NaSb (space group P63/mmc), started as NiAs type | GGA-PBE | density of states within about 0.2 eV of the Fermi level: 0.529 states/eV per atom | energy relative to the P21/c structure: 490.8 meV/atom
ZnGeN2 (space group R-3m) | PBE+D3(BJ) | bulk modulus: 204 GPa
Lu$_2$PCl$_2$Br (space group P2/m, no. 10) | PET-OMat-S+D3(BJ) (machine-learned potential) (remark: without LO-TO splitting) | top optical phonon: 378 cm⁻¹
cubic perovskite silver tantalate | r2SCAN meta-GGA | hole mass (harmonic mean over directions): 1.605 m_e
gallium aluminum nitride (GaAl$_2$N$_3$) (space group Cm, no. 8), +0.75% biaxial strain in the (010) plane | DFT-LDA | calculated band gap: 3.3 eV [experiment: GaAl2N3 (alloy, P63mc): band gap = 4.87 eV (film, optical transmittance and reflectance)]
gallium indium phosphide (GaIn$_6$P$_7$) (space group R3m, no. 160), -2.4% biaxial strain in the (0001) plane | PET-OMat-S (machine-learned potential) | volume: 25 Å³ per atom
rubidium cobalt zinc fluoride (Rb$_2$CoZnF$_6$) (space group P4/mmm, no. 123) | PBE+U | lattice constant a: 4.189 Å | lattice constant c: 8.371 Å
copper nickel sulfide (Cu$_2$NiS$_3$) (space group P$\bar{6}$m2, no. 187), on the lattice of Cu2NiSe3 | GGA-PBE | mean distance to the nearest neighbour: 2.293 Å | mean distance from the S site to its first shell of neighbours: 2.370 Å